Formula & Symmetry & Case & expt. & Theory & Remark & Highest-frequency Γ mode without LO–TO splitting [1/cm] \\
\hline
Cs$_3$LiPd$_2$H$_4$ & Amm2, #38 & - & - & DFT (PBEsol) & without LO-TO splitting & 1772 \\
GeC & P3m1, #156 & - & - & PET-OMat-S (machine-learned potential) & without LO-TO splitting & 751 \\
Ni$_6$CuAgIn$_4$ & I4/mmm, #139 & - & - & DFT (PBEsol) & without LO-TO splitting & 236 \\
CO$_2$ & Pnma, #62 & at 2 gigapascals & CO2 (alpha-CO2 (cubic), Pa-3): highest zone-centre phonon = 2344 cm⁻¹ (film, 65 K, infrared transmission spectroscopy) & r²SCAN+D3(BJ) & without LO-TO splitting & 2428 \\
MnNi$_6$Zn & P4/mmm, #123 & - & - & SevenNet-l3i5 (machine-learned potential) & without LO-TO splitting & 273 \\
Cd$_4$HgSTe$_4$ & R3m, #160 & - & - & PET-OMAD-S (machine-learned potential) & without LO-TO splitting & 262 \\
cubic CsHgCl$_3$ & Pm$\bar{3}$m, #221 & - & - & DFT (PBEsol) & without LO-TO splitting & 225 \\
CrRh$_6$Ru & P4/mmm, #123 & - & - & DFT (PBEsol) & without LO-TO splitting & 247 \\
RbKPb$_2$Sb$_2$ & P3m1, #156 & - & - & DFT (PBEsol) & without LO-TO splitting & 146 \\
ZnIrBr$_6$ & R$\bar{3}$, #148 & - & - & SevenNet-l3i5 (machine-learned potential) & without LO-TO splitting & 216 \\
hcp Cu & - & +4.5% biaxial strain in (0001), no Poisson relaxation & - & ADP (force field) & without LO-TO splitting & 229 \\
Sc$_2$HfPd & P4/mmm, #123 & - & - & DFT (PBEsol) & without LO-TO splitting & 246 \\
C$_4$H$_6$N$_4$O$_4$ & R$\bar{3}$, #148 & at 2 gigapascals & - & MACE-MPA-0+D3(BJ) (machine-learned potential) & without LO-TO splitting & 3376 \\
Co$_7$Sn$_3$ & C2/m, #12 & - & - & MACE-MPA-0 (machine-learned potential) & without LO-TO splitting & 234 \\
Y$_3$PdNiCuAl$_3$ & P$\bar{6}$, #174 & - & - & DFT (PBEsol) & without LO-TO splitting & 288 \\
ZrTiSi2Se2 & P4mm & - & - & DFT (PBEsol) & without LO-TO splitting & 362 \\
AuAlGeSe$_4$ & I$\bar{4}$, #82 & - & - & DFT (PBEsol) & without LO-TO splitting & 351 \\
SrCuIn$_3$ & I4mm, #107 & - & - & DFT (PBEsol) & without LO-TO splitting & 195 \\
C$_{14}$H$_{10}$Al$_2$Cl$_4$O$_4$ & P$\bar{1}$, #2 & - & - & rVV10 & without LO-TO splitting & 3130 \\
C14H14N4Se4 & P-1 & - & - & rVV10 & without LO-TO splitting & 3152 \\
Na$_2$TlBr$_3$ & Immm, #71 & - & - & DFT (PBEsol) & without LO-TO splitting & 154 \\
TaFeGa$_5$ & P4/mmm, #123 & - & - & PET-OMat-S (machine-learned potential) & without LO-TO splitting & 292 \\
Ni$_3$CdAl$_2$ & P4/mmm, #123 & - & - & PET-OMat-S (machine-learned potential) & without LO-TO splitting & 334 \\
KAlSe$_2$ & I$\bar{4}$2d, #122 & - & - & PET-OMAD-S (machine-learned potential) & without LO-TO splitting & 373 \\
Hf$_2$Cu$_2$SnSiAs$_2$ & P$\bar{4}$m2, #115 & - & - & DFT (PBEsol) & without LO-TO splitting & 332 \\
UHg$_2$ & P6/mmm, #191 & biaxially strained by +1.2% in the (0001) plane & - & DFT (PBEsol) & without LO-TO splitting & 112 \\
TiS$_2$ & - & atomically thin sheet & - & DFT (LDA) & without LO-TO splitting & 390 \\
Ni$_6$Al$_5$Ge & Cmmm, #65 & - & - & MACE-MPA-0 (machine-learned potential) & without LO-TO splitting & 335 \\
AuPd$_2$AgSn$_2$ & P3m1, #156 & - & - & PET-OMat-S (machine-learned potential) & without LO-TO splitting & 141 \\
C12H8AgN5O3 & C2 & - & - & rVV10 & without LO-TO splitting & 3142 \\
Ga4C2SSe & I-4 & - & - & DFT (PBEsol) & without LO-TO splitting & 715 \\
CaMg5GaSn & C2/c & - & - & PET-MAD-S 1.6 (machine-learned potential) & without LO-TO splitting & 293 \\